With r2SCAN, we obtain for tetragonal Mn2Ca5Na4Te9 [I4/mmm, no. 139] a mean atomic volume of 30.5 Å3/atom. Calculations on orthorhombic AlHf3N [Cmcm, no. 63] with r2SCAN yield a mean atomic volume of 16.6 Å3/atom. With r2SCAN+rVV10, we obtain for rhombohedral ordered AgTa0.4Nb0.6S2 [R3m, no. 160] a mean atomic volume of 17.9 Å3/atom. Calculations on rhombohedral ZrKSe2 [R-3m, no. 166] with HSE06 yield a mean atomic volume of 25.2 Å3/atom. Calculations on Ra2CoPoO6 [Fm-3m] with r2SCAN+U yield a mean atomic volume of 14.9 Å3/atom. Calculations on tetragonal Hg2RbF6 [P4/mmm, no. 123] with r2SCAN yield a mean atomic volume of 19.0 Å3/atom. With r2SCAN, we obtain for GdZnGa [P63mc] a mean atomic volume of 20.4 Å3/atom. Calculations on cubic SnPtHf [F-43m, no. 216] with PBE yield a mean atomic volume of 21.7 Å3/atom. Experimentally, it has a volume of 20.94 Å³/atom (diffraction). Calculations on triclinic ordered Hf0.75Zr0.25O2 [P1, no. 1] with HSE06 yield a mean atomic volume of 11.2 Å3/atom. Calculations on trigonal Mo2InTlO8 [P-3m1, no. 164] with r2SCAN yield a mean atomic volume of 18.4 Å3/atom. With r2SCAN, we obtain for monoclinic CaC2-II a mean atomic volume of 16.1 Å3/atom. As measured, CaC2 (P-1) has a volume of 16.32 Å³/atom (diffraction). Calculations on tetragonal CuOs3TaHf5 [P4/nmm, no. 129] with r2SCAN yield a mean atomic volume of 17.5 Å3/atom. With r2SCAN, we obtain for LiYbO2 [I41/amd] a mean atomic volume of 12.0 Å3/atom. Calculations on NiO(OH) [C2/c] with r2SCAN+U yield a mean atomic volume of 8.4 Å3/atom. With r2SCAN+rVV10, we obtain for monoclinic N2H9PO4 [P2_1/c, no. 14] a mean atomic volume of 8.1 Å3/atom. Measurements on it find a volume of 8.52 Å³/atom (diffraction). Calculations on monoclinic Lu4O5S [P2_1/m, no. 11] with r2SCAN yield a mean atomic volume of 14.0 Å3/atom. With r2SCAN, we obtain for orthorhombic BaGeN2 [Cmce, no. 64] a mean atomic volume of 16.6 Å3/atom. With r2SCAN, we obtain for hexagonal ReB2 [P6/mmm, no. 191] a mean atomic volume of 8.6 Å3/atom. Measurements on ReB2 (P63/mmc) find a volume of 9.08 Å³/atom (diffraction). Calculations on tetragonal ordered Cs0.25Rb0.5Li0.25Cl [P4/mmm, no. 123] with r2SCAN+rVV10 yield a mean atomic volume of 28.9 Å3/atom. Calculations on tetragonal Cr5ZnS8 [I-4m2, no. 119] with r2SCAN yield a mean atomic volume of 18.0 Å3/atom. With r2SCAN, we obtain for KCd4Pb [Cmcm] a mean atomic volume of 29.1 Å3/atom. With r2SCAN, we obtain for trigonal SnHgSr [P3m1, no. 156] a mean atomic volume of 30.8 Å3/atom. With r2SCAN+U, we obtain for SbPO4 [P21/m] a mean atomic volume of 14.0 Å3/atom. Calculations on cubic Na3SbSe3 [Pm-3m, no. 221] with r2SCAN+rVV10 yield a mean atomic volume of 27.2 Å3/atom.